Task: estimate the DFT-r2SCAN result for Al1 Ru1 Sc2 [Fm-3m].
Answer: DOS within ~0.2 eV of E_F 0.523 states/eV per atom, average v_F 4.804 10⁵ m/s, direction-averaged Drude plasma frequency 4.378 eV and bulk resistivity × MFP, directional mean 12.76 10⁻¹⁶ Ω m²

Task: estimate the DFT (LDA) result for As3 I1 O4 [P4/mmm].
Answer: DOS within ~0.2 eV of E_F 0.040 states/eV per atom

Task: estimate the DFT-r2SCAN result for Ta3Sb [Pm-3m] (remark: doubtful).
Answer: DOS within ~0.2 eV of E_F 0.239 states/eV per atom and average v_F 3.696 10⁵ m/s

Q: What does DFT-r2SCAN give for LuTaAs2 [P63/mmc]?
A: The DOS within ~0.2 eV of E_F is 0.052 states/eV per atom.

Task: estimate the WC result for Al1 Cd1 Rh2 [Fm-3m].
Answer: DOS within ~0.2 eV of E_F 0.342 states/eV per atom and average v_F 6.431 10⁵ m/s

Q: What does DFT (LDA) give for HfNi2Si3 [P-4m2]?
A: The DOS within ~0.2 eV of E_F is 0.364 states/eV per atom.

Q: What does LDA (VWN) give for Ti2RuRh [Fm-3m]?
A: The DOS within ~0.2 eV of E_F is 0.946 states/eV per atom and the average v_F is 3.182 10⁵ m/s.

Task: estimate the DFT-HSE06 result for Au1 Ba1 Sn1 [P63/mmc].
Answer: DOS within ~0.2 eV of E_F 0.840 states/eV per atom, Hill shear modulus 10.47 GPa, VRH Young's modulus 29.05 GPa, C11 72.43 GPa, C12 63.65 GPa and C13 24.33 GPa

Task: estimate the SCAN+rVV10 result for Mg2NiPd [Fm-3m].
Answer: DOS within ~0.2 eV of E_F 0.508 states/eV per atom and average v_F 5.605 10⁵ m/s

Q: What does WC give for Cr5 Ta3 [P4/mmm]?
A: The DOS within ~0.2 eV of E_F is 0.619 states/eV per atom.

Q: What does DFT-PBEsol give for K1 Mn1 S2 [I-4m2] (remark: not the ground state)?
A: The DOS within ~0.2 eV of E_F is 0.396 states/eV per atom, the average v_F is 3.146 10⁵ m/s, the spin polarization near the Fermi level is 96.06 % and the largest local spin magnetic moment μ_spin is 3.449 Bohr magnetons.

Task: estimate the optB88-vdW result for fluorite-type PtSn2 (-1% biaxial strain in the (111) plane).
Answer: DOS within ~0.2 eV of E_F 0.392 states/eV per atom, average v_F 8.527 10⁵ m/s, total energy per atom referenced to zero strain 1.601 meV per atom and half-trace of the in-plane stress tensor (compression negative) -1.027 GPa

Q: What does vdW-DF3-opt1 give for NiIn2 [Fm-3m] (+1% biaxial strain in the (001) plane)?
A: The DOS within ~0.2 eV of E_F is 0.440 states/eV per atom, the average v_F is 9.727 10⁵ m/s, the total energy per atom referenced to zero strain is 1.934 meV per atom and the half-trace of the in-plane stress tensor (compression negative) is 1.563 GPa.

Q: What does DFT-PBEsol give for Ag1 Al1 Y1 [P63/mmc] (on the lattice of MgYAl)?
A: The DOS within ~0.2 eV of E_F is 0.665 states/eV per atom.

Task: estimate the DFT-PBEsol result for Mo1 Nb1 Si4 [C2/m] (at 4.5 GPa).
Answer: DOS within ~0.2 eV of E_F 0.274 states/eV per atom

Task: estimate the DFT-HSE06 result for Al1 B2 Fe2 [Cmmm].
Answer: DOS within ~0.2 eV of E_F 0.147 states/eV per atom, spin polarization near the Fermi level 6.12 % and largest local spin magnetic moment μ_spin 1.797 Bohr magnetons
Experiment gives it an ordered moment of 1.4 μB (orthorhombic AlFe2B2 type, for Fe, neutron powder diffraction).

Task: estimate the DFT-r2SCAN result for Co5 Ru1 [P-62m].
Answer: DOS within ~0.2 eV of E_F 0.925 states/eV per atom, spin polarization near the Fermi level -48.80 % and largest local spin magnetic moment μ_spin 1.933 Bohr magnetons

Q: What does WC give for In1 O1 Y3 [Pm-3m]?
A: The DOS within ~0.2 eV of E_F is 0.551 states/eV per atom.

Q: What does M06-SX give for TaRh [P4/mmm]?
A: The DOS within ~0.2 eV of E_F is 0.494 states/eV per atom and the average v_F is 9.613 10⁵ m/s.

Task: estimate the DFT-HSE06 result for B3 Mo2 [Imm2].
Answer: DOS within ~0.2 eV of E_F 0.265 states/eV per atom

Task: estimate the LDA (VWN) result for S1 Se2 Sn3 Te3 [P3m1].
Answer: DOS within ~0.2 eV of E_F 0.585 states/eV per atom

Task: estimate the HSE03 result for BaAl4Ge2Si [P4/mmm].
Answer: DOS within ~0.2 eV of E_F 0.367 states/eV per atom

Q: What does DFT-PBEsol give for Cu3 Hg2 Pt1 [P-3m1]?
A: The DOS within ~0.2 eV of E_F is 0.324 states/eV per atom, the Hill shear modulus is 43.46 GPa, the VRH Young's modulus is 120.7 GPa, the C11 is 289.8 GPa, the C12 is 148.0 GPa and the C13 is 110.2 GPa.

Task: estimate the DFT-r2SCAN result for PtPd5As [P4/mmm].
Answer: DOS within ~0.2 eV of E_F 0.590 states/eV per atom

Q: What does r2SCAN+rVV10 give for Co1 Ga1 Sn1 [F-43m]?
A: The DOS within ~0.2 eV of E_F is 0.631 states/eV per atom, the average v_F is 6.349 10⁵ m/s, the direction-averaged Drude plasma frequency is 6.436 eV and the bulk resistivity × MFP, directional mean is 7.912 10⁻¹⁶ Ω m².

Q: What does WC give for Al2 La1 Zn2 [I4/mmm]?
A: The DOS within ~0.2 eV of E_F is 0.297 states/eV per atom.

Q: What does DFT-PBEsol give for C1 Ti1 [P6/mmm]?
A: The DOS within ~0.2 eV of E_F is 0.352 states/eV per atom, the direction-averaged Drude plasma frequency is 4.858 eV, the Drude ħω_p (ab-plane component) is 5.010 eV, the c-axis Drude plasma frequency is 4.537 eV, the bulk resistivity × MFP, directional mean is 11.35 10⁻¹⁶ Ω m² and the bulk resistivity × MFP, basal plane is 11.05 10⁻¹⁶ Ω m².

Task: estimate the DFT-HSE06 result for Pt3Zn [P-6m2].
Answer: DOS within ~0.2 eV of E_F 0.622 states/eV per atom and average v_F 6.124 10⁵ m/s

Q: What does DFT-HSE06 give for N3 Nb2 V4 [C2]?
A: The DOS within ~0.2 eV of E_F is 0.349 states/eV per atom.

Q: What does DFT-PBEsol give for Hg4 O1 Te3 [P3m1]?
A: The DOS within ~0.2 eV of E_F is 0.149 states/eV per atom.

Task: estimate the r2SCAN+rVV10 result for Ge2 In1 Sc1 Se5 [P3m1] (on the lattice of ScGe2BiSe5).
Answer: DOS within ~0.2 eV of E_F 0.304 states/eV per atom

Q: What does DFT-HSE06 give for La3Sn2Ga [P-3m1]?
A: The DOS within ~0.2 eV of E_F is 0.597 states/eV per atom.